triclinic Ca₄HfN₄ (P1̄), biaxial ε∥ = -2%, (100) plane | PET-OMat-S (machine-learned potential) | volume: 16.7 Å³/atom
rhombohedral CoNiSi₄ (R3̄m), biaxial ε∥ = +2%, (0001) plane | DFT-PBEsol | volume: 13.0 Å³/atom
HfTa3C4 (Pm-3m) | DFT-PBE | volume: 11.5 Å³/atom
trigonal ordered GaP₀.₅Sb₀.₅ (P3m1), pressure: 3 GPa | PET-MAD-S 1.6 (machine-learned potential) | volume: 23.4 Å³/atom
L12 Ni₃Pt | AM05 | volume: 11.5 Å³/atom
rock-salt CsCl | DFT (LDA) | volume: 38.2 Å³/atom; vs expt.: volume 43.24 Å³/atom (diffraction)
SiC (P3m1) | PET-OMat-S (machine-learned potential) | volume: 10.5 Å³/atom; vs expt.: SiC (R3m): volume 10.35 Å³/atom (diffraction)
YFe5 (P6/mmm) | DFT-PBEsol | volume: 13.5 Å³/atom; vs expt.: volume 13.90 Å³/atom (diffraction)
cubic Te (Pm3̄m), pressure: 3 GPa | DFT (LDA) | volume: 29.1 Å³/atom; vs expt.: Te (P3221) at ambient pressure: volume 33.77 Å³/atom (diffraction)
tetragonal CsRb₂Ni₂F₇ (I4/mmm) | PBE+U | volume: 16.4 Å³/atom
tetragonal MnPdNi₆ (P4/mmm) | DFT-PBEsol | volume: 11.2 Å³/atom
monoclinic Fe₃Co₂Pd₅ (C2/m) | EAM (force field) | volume: 13.3 Å³/atom
HfTiO4 (P-421m), -1% uniaxial strain along [100] | DFT-PBE | volume: 11.6 Å³/atom
trigonal HfTe₂ (P3̄m1) | PBE+D3(BJ) (remark: doubtful) | volume: 28.5 Å³/atom
CoNiGeSi (P21/m), +1.5% uniaxial strain along [001] | MACE-MPA-0 (machine-learned potential) | volume: 12.7 Å³/atom
monoclinic Ga₃P₂As (Cc) | DFT-PBEsol | volume: 20.9 Å³/atom
hexagonal ordered Zr₀.₅Ti₀.₅O (P6̄) | DFT-PBEsol | volume: 11.4 Å³/atom
cubic Pt (Fm3̄m) | EAM (force field) | volume: 15.1 Å³/atom; vs expt.: volume 15.09 Å³/atom (diffraction)
tetragonal ordered In₀.₅Ga₀.₂₅Al₀.₂₅P (I4̄) | DFT-PBEsol | volume: 22.6 Å³/atom
tetragonal Ta₃VS₁₀ (P4mm), pressure: 1 GPa | DFT-PBE | volume: 32.7 Å³/atom
rhombohedral Nb₇Cu₆ (R3̄m) | DFT-PBEsol | volume: 14.7 Å³/atom
γ-Si₃N₄, biaxial ε∥ = -1.6%, (001) plane | PET-OMat-S (machine-learned potential) | volume: 8.3 Å³/atom; vs expt.: unstrained Si3N4 (P63/m): volume 10.39 Å³/atom (150 K, diffraction)
trigonal Hf₃S₂Se₃Te (P3m1) | r2SCAN+D3(BJ) | volume: 25.0 Å³/atom
wurtzite InN (P63mc) | DFT-PBE | volume: 16.1 Å³/atom; vs expt.: volume 15.39 Å³/atom (diffraction)